Q: What does DFT-r2SCAN give for CoNi4Ga6 (space group P4/mmm, #123)?
A: The bulk modulus is 159 GPa.

Q: What does DFT-r2SCAN give for silver(II) sulfate (space group Ibam, #72)?
A: The largest atomic moment is 0.39 μB, the magnetisation is 0.00 T and the lead of parallel spins over the best other order is -54 meV per magnetic atom.

Q: What does DFT-r2SCAN give for KCoMn2S4 (space group P2/c, #13)?
A: The calculated band gap is 0.00 eV.

Task: estimate the DFT-r2SCAN result for In3GaP4 (space group P-43m, #215).
Answer: formation energy -0.40 eV per atom

Task: estimate the DFT-r2SCAN result for K2IrTa2O9 (space group P-3m1, #164).
Answer: formation energy -2.22 eV per atom

Task: estimate the DFT-HSE06 result for SiPN3 (space group P2_1, #4).
Answer: calculated least direct gap 5.88 eV

Task: estimate the DFT-r2SCAN result for La2NiAu (space group Amm2, #38).
Answer: volume 25.6 Å³ per atom

Task: estimate the DFT-PBE result for cubic perovskite YRh3B.
Answer: density 9.15 g/cm³, energy above competing phases -51 meV/atom, cohesive energy 6.30 eV/atom and states at Fermi level 0.81 per eV per atom

Q: What does r²SCAN+rVV10 give for lead selenide (space group P4/nmm, #129)?
A: The density is 8.39 g/cm³, the energy above competing phases is 167 meV/atom and the cohesive energy is 3.40 eV/atom.
In the lab, PbSe (Fm-3m) shows a cohesive energy of 523 kJ/mol (heats of formation). In the lab, PbSe (rock salt, Fm-3m) shows a density of 8.3 g/cm³ (300 K).

Q: What does DFT-r2SCAN give for ThIr2C (space group P6222)?
A: The bulk modulus is 188 GPa.

Q: What does DFT-PBE give for barium hexafluorozirconate (space group P6_3/mmc, #194)?
A: The density is 2.87 g/cm³, the energy above competing phases is 9 meV/atom and the cohesive energy is 5.72 eV/atom.

Task: estimate the DFT-r2SCAN result for Mn2Ni4CuAl (space group I4/mmm).
Answer: volume 11.8 Å³ per atom

Task: estimate the r²SCAN+U result for Ag2HgTiF6 (space group P-31m).
Answer: magnetic moment 0.00 μB per atom

Q: What does DFT-HSE06 give for LiLuO2 (space group R-3m, #166)?
A: The calculated band gap is 6.02 eV.

Q: What does DFT-HSE06 give for Y2CF2 (space group R-3m, #166)?
A: The calculated band gap is 1.76 eV.

Task: estimate the DFT-r2SCAN result for Ca2BN2(N3) (space group P2/m, #10).
Answer: volume 14.7 Å³ per atom

Task: estimate the G₀W₀@r²SCAN result for MgAl2ZrN4 (space group I-4, #82).
Answer: calculated excess of the least direct gap over the band gap by G0W0, before the exciton 0.09 eV

Task: estimate the DFT-PBE result for Li2HgCdO2BrCl (space group Pmma, #51).
Answer: volume 19.1 Å³ per atom

Q: What does r²SCAN+rVV10 give for SnVF8 (space group Cmmm, #65)?
A: The shear modulus is 46 GPa and the Young's modulus is 110 GPa.

Q: What does DFT-r2SCAN give for RbPO3 (space group P21/c)?
A: The formation energy is -2.45 eV per atom.
Experiment gives RbPO3 (P21/c) a formation enthalpy of -1237 kJ/mol, or -2.565 eV/atom (298.15 K, National Bureau of Standards evaluation of decomposition pressures).

Task: estimate the DFT-r2SCAN result for TiBeC (space group P6_3/mmc, #194).
Answer: density 4.42 g/cm³, energy above competing phases 57 meV/atom, cohesive energy 5.99 eV/atom and states at Fermi level 0.15 per eV per atom

Q: What does DFT-r2SCAN give for FeNiGe (space group Pnma, #62)?
A: The magnetic moment is 0.00 μB per atom.

Task: estimate the r²SCAN+rVV10 result for (SCl3)(BCl4) (space group R3m, #160).
Answer: magnetic moment 0.00 μB per atom

Q: What does r²SCAN+rVV10 give for NaTa2O4Cl3 (space group I4/mmm, #139)?
A: The shear modulus is 33 GPa and the Young's modulus is 83 GPa.

Task: estimate the r²SCAN+U+rVV10 result for Ba2MnO2(BO3) (space group Ima2, #46).
Answer: volume 13.4 Å³ per atom

Task: estimate the DFT-PBEsol result for MnU2O6 (space group P42/mnm).
Answer: largest atomic moment 3.95 μB, magnetisation 0.66 T and lead of parallel spins over the best other order 1 meV per magnetic atom

Task: estimate the r²SCAN+rVV10 result for clinopyroxene cobalt metagermanate.
Answer: density 5.49 g/cm³, energy above competing phases 51 meV/atom and cohesive energy 5.10 eV/atom

Task: estimate the DFT-r2SCAN result for Li5ON (space group P3m1).
Answer: formation energy -1.01 eV per atom

Q: What does DFT-PBE give for γ-silver sulfide iodide?
A: The magnetic moment is 0.00 μB per atom.

Q: What does DFT-HSE06 give for Mg2AsN3 (space group Cc, #9)?
A: The formation energy is -0.51 eV per atom.

Task: estimate the DFT-r2SCAN result for SrBeO2 (space group C2/c) (no spin).
Answer: formation energy -2.98 eV per atom

Q: What does r²SCAN+U give for Cs2CoAlO4 (space group C2)?
A: The magnetic moment is 0.00 μB per atom.